Computed values

Within WC, strontium metasilicate [No. 221] (remark: doubtful) is found to have a hole effective mass (harmonic mean over directions) of 0.869 m_0.
Within PBEsol, YCuPb [No. 194] is found to have a formation energy of -0.40 eV per atom.
CuAl3As2Te2 [P-4m2] was studied in r²SCAN, where its theoretical density equals 4.557 g cm⁻³, its mean nearest-neighbour distance equals 2.506 angstrom, its lattice constant a equals 4.120 angstrom, its unit-cell parameter c equals 11.79 angstrom and its mean distance d_avg of the 4 nearest atoms from the Te site equals 2.589 angstrom.
In the lab, La4Ti3O12 (R-3) shows an optical gap of 3.9 eV (at an unstated temperature, from a diffuse-reflectance Tauc plot, on a powder). Within HSE06, La₄Ti₃O₁₂ [No. 148] (-2% (112̄0) biaxial strain) is found to have a computed direct band gap of 4.365 eV.
Within r²SCAN, Sr4CuAuAs2 [P4/mmm] is found to have a formation energy of -0.90 eV per atom.
MgZn₂HgS₄ [No. 82] was studied in HSE12s, where its computed direct band gap equals 2.716 eV.
stannite-type Cu₂CdGeTe₄ (shear strain of +4.5% between the [110] and [001] directions) was studied in LDA, where its elastic strain energy equals 5.250 meV per atom and its shear component of the stress tensor equals 1.399 GPa.
BaAuP [No. 187] (uniaxial strain ∥ [0001]: +1%) was studied in r²SCAN, where its near-Fermi-level density of states (DOS, window half-width ≈ 0.2 eV) equals 0.101 states/eV per atom, its elastic strain energy equals 0.537 meV per atom and its uniaxial stress (+ tensile, − compressive) equals 0.805 GPa.
Within rev-vdW-DF2, SnGeSSe₃ [No. 11] is found to have a formation energy of -0.27 eV per atom.
molybdenum diarsenide [No. 36] was studied in rMS-RPBEl, where its near-Fermi-level density of states (DOS, window half-width ≈ 0.2 eV) equals 0.176 states/eV per atom.
Y2ScInO6 [R-3] was studied in r²SCAN, where its effective mass of electrons equals 0.46 m_0.
Within r2SCAN+rVV10, MnCrF₆ [No. 148] (keeping the CdCrF₆ lattice) is found to have a magnetization M of 0.88 Bohr magnetons per atom.
IrTeBr [No. 160] was studied in HSE06 (remark: doubtful: it includes the strain energy of another functional's geometry), where its formation energy equals -0.40 eV per atom.
Within PBEsol, metacinnabar (mercury sulfide) (+1.5% biaxial strain parallel to (001), zero out-of-plane strain) is found to have an elastic strain energy of 4.159 meV per atom and an average of the two in-plane principal stresses (tension taken as positive) of 1.751 GPa.
Within HSE06+D3(BJ), C₅H₁₀N₂O₅ [No. 15] is found to have an effective mass of electrons of 5.43 m_0.
Within PBEsol, AuScSe2 [P3m1] (remark: without LO-TO splitting) is found to have a top zone-centre optical mode of 245 cm⁻¹.
Within WC, SnZrO₃ [No. 99] is found to have an effective mass of electrons of 0.35 m_0.
Within PBEsol, Cu3HgTe4 [P-43m] is found to have a near-Fermi-level density of states (DOS, window half-width ≈ 0.2 eV) of 0.556 states/eV per atom.
Within MACE-MPA-0 (machine-learned potential), Mn₁₄FeCo [No. 123] is found to have a bulk modulus B0 of 143 GPa.
Within WC, ZrCo₂P₂ [No. 139] is found to have a volume per atom of 12.6 Å³ per atom.
Within SCAN, BaPdO3 [P63/mmc] is found to have a formation energy of -1.75 eV per atom.
CrCoAl [No. 107] was studied in r²SCAN, where its theoretical density equals 6.628 g cm⁻³, its mean nearest-neighbour distance equals 2.427 angstrom, its lattice constant a equals 2.647 angstrom, its unit-cell parameter c equals 9.863 angstrom and its mean distance d_avg of the 13 nearest atoms from the Co site equals 2.569 angstrom.
Ni3GeSe4 [Amm2] was studied in HSE06, where its near-Fermi-level density of states (DOS, window half-width ≈ 0.4 eV) equals 0.563 states/eV per atom.
Within rev-vdW-DF2, LaHBrI [No. 156] is found to have a computed band-gap energy of 3.08 eV.